NaSbF6 (space group Fm-3m), at 5 GPa / PBE0@PBE / calculated E_g: 8.77 eV
D022 VAl3 / r2SCAN meta-GGA (remark: doubtful) / density of states within about 0.2 eV of the Fermi energy: 0.158 states/eV per atom
D022 TiAl3 (space group I4/mmm, tetragonal) / r2SCAN meta-GGA / cell volume per atom: 15.7 Å3/atom
LuAuGe (space group P63mc) / DFT (PBEsol) (remark: doubtful) / phonon-limited basal-plane resistivity at 300 K: 56.65 μΩ cm / ρ_ph(300 K) along c: 127.8 μΩ cm / electron-phonon coupling constant λ: 0.156 / electron mean free path at 300 K: 18.27 nm [expt.: resistivity 90 μΩ cm (polycrystal, 300 K)]
rhombohedral NaInSe2 (space group R-3m, rhombohedral) / DFT-LDA / directionally averaged hole effective mass (harmonic mean): 0.572 m_0
tetragonal PbTiO3 (space group P4mm, tetragonal) / DFT (PBEsol) / cell length a: 3.861 Å / mass per unit volume: 7.924 g cm⁻³ / average nearest-neighbor distance ⟨d_NN⟩: 1.991 Å / largest O–ligand distance in the first coordination shell: 1.967 Å [expt.: a = 3.903, c = 4.144 Å (tetragonal perovskite, 298 K), density 7.999 g/cm³ (tetragonal, single crystal)]
sphalerite ZnTe / DFT (PBEsol) / cell volume per atom: 27.9 Å3/atom [expt.: volume 28.08 Å³/atom (diffraction)]
tetragonal Rb2HgO2 (space group I4/mmm, tetragonal) / DFT (PBE) / ΔE_f: -1.04 eV atom⁻¹
hexagonal VTaCP (space group P-6m2, hexagonal) / r2SCAN meta-GGA / ΔE_f: -0.08 eV atom⁻¹
trigonal BeCdSSe (space group P3m1, trigonal) / PBEsol+D3(BJ) / wavenumber of the lowest-lying optical phonon at the Brillouin zone centre (negative if imaginary): 67.13 cm-1
VP2 (space group P6/mmm) / DFT (PBE) / calculated E_g: 0.00 eV
PtCu2 (space group Immm) / DFT (PBEsol) / mass per unit volume: 14.02 g cm⁻³ / average nearest-neighbor distance ⟨d_NN⟩: 2.590 Å / cell length a: 2.692 Å / unit cell dimension b: 3.602 Å / c lattice constant: 7.871 Å / mean distance between the platinum site and the 12 closest atoms: 2.625 Å
TlYSe2 (space group I4/mcm) / DFT (PBEsol) / m_e*: 0.30 m_0
zinc-blende InP (space group F-43m), -1.2% uniaxial strain along [110] / DFT (PBEsol) / cell volume per atom: 25.2 Å3/atom [expt.: unstrained InP (F-43m): volume 25.03 Å³/atom (diffraction)]
cubic Na (space group Im-3m, cubic) / DFT (PBEsol) / electron-phonon resistivity at 300 K: 3.6 μΩ cm [expt.: resistivity 4.6 μΩ cm (bcc, 293 K)]
tetragonal NbSiC (space group P4/nmm, tetragonal) / PET-MAD-S 1.6 (machine-learned potential) / wavenumber of the lowest-lying optical phonon at the Brillouin zone centre (negative if imaginary): 70.14 cm-1
cubic Cr (space group Im-3m, cubic) / DFT (PBEsol) / K_0: 284 GPa [expt.: bulk modulus 160.2 GPa]
L12 HfAl3 (space group Pm-3m) / DFT (PBEsol) / cell volume per atom: 16.6 Å3/atom
bcc Mo / DFT (PBE) / cell volume per atom: 15.8 Å3/atom [expt.: volume 15.58 Å³/atom (diffraction)]
cubic Rb2Te, under uniaxial strain of -3% in the [001] direction, other dimensions fixed / r2SCAN meta-GGA / average nearest-neighbor distance ⟨d_NN⟩: 3.669 Å / minimum first-shell distance around Rb: 3.669 Å / largest Rb–ligand distance in the first coordination shell: 3.669 Å
trigonal AuCuIn2 (space group P-3m1, trigonal) / r2SCAN meta-GGA / bulk resistivity × MFP, directional mean: 8.584 10⁻¹⁶ Ω m² / product of resistivity and electron mean free path in the ab plane: 8.575 10⁻¹⁶ Ω m² / ρ × λ parallel to the c axis: 8.601 10⁻¹⁶ Ω m² / Poisson's ratio (Hill): 0.402
white tin (Sn) / WC / wavenumber of the lowest-lying optical phonon at the Brillouin zone centre (negative if imaginary): 47.96 cm-1
TiAl3-type NbGa3, +1.5% equibiaxial strain in (001) / DFT (PBEsol) / product of resistivity and electron mean free path in the ab plane: 53.25 10⁻¹⁶ Ω m² / ρ × λ parallel to the c axis: 36.62 10⁻¹⁶ Ω m² / ΔE vs. the undeformed cell: 7.052 meV per atom / ⟨σ_∥⟩ (tension positive): 4.713 GPa
tetragonal CaNi2Ge2 (space group I4/mmm, tetragonal) / PET-OMAD-S (machine-learned potential) (remark: without LO-TO splitting) / highest-frequency Γ mode without LO–TO splitting: 260 cm-1